Simulation summary

- A-type Pu2O3: TM maximum local spin moment 4.942 Bohr magnetons [observed: ordered moment 0.6 μB (powder, for Pu, neutron diffraction below the Neel temperature of 19 K)]
- Ti7CoCu8 (Pmm2), -3% uniaxial strain along [001]: r²SCAN lattice parameter along the a axis 3.131 Å, unit cell dimension b 12.35 Å, cell parameter along the c axis 5.646 Å, density ρ 6.867 g/cm3, mean nearest-neighbor separation 2.527 Å, smallest first-neighbour distance of cobalt 2.450 Å
- C3H7PO2 (P-1): HSE06+BSE Eb^exc of the direct-exciton ground state 3.223 eV, energy of the first bright exciton 4.020 eV
- MnFeSi2 (P4/mmm, #123): WC theoretical E_gap 0.00 eV
- Pb3HgSTe3 (R3m, #160): LDA volume 29.0 A^3/atom
- Sc2InO (R-3m, #166): PBEsol enthalpy of formation -1.79 eV/atom
- MoRh3Al2 (P4/mmm), +1.5% uniaxial strain along [001]: r²SCAN strain energy 2.559 meV atom⁻¹, σ (uniaxial, tension positive) 3.570 GPa
- MgPb2ZnTe4 (I-4, #82): r²SCAN electron effective mass m* 0.44 m_0
- HfNbCoSi2 (C2/m, #12), +1.5% biaxial strain in the (010) plane: HSE06 electronic DOS in a window of about ±0.2 eV centered on the Fermi energy 0.385 states/eV per atom, strain energy 6.375 meV atom⁻¹, average of the two in-plane principal stresses (tension taken as positive) 4.339 GPa
- HfTiMo2N2 (Pm, #6), +6.75% shear strain between [001] and [010]: PBEsol electronic DOS in a window of about ±0.2 eV centered on the Fermi energy 0.460 states/eV per atom, strain energy 29.25 meV atom⁻¹, shearing stress 10.95 GPa
- Cs2CdAsH (P21/m, #11): mBJ electron effective mass m* 0.44 m_0
- MoWO6 (P4mm, #99), -2.4% uniaxial strain along [110], other dimensions held: PBEsol (remark: doubtful) electron effective mass m* 0.32 m_0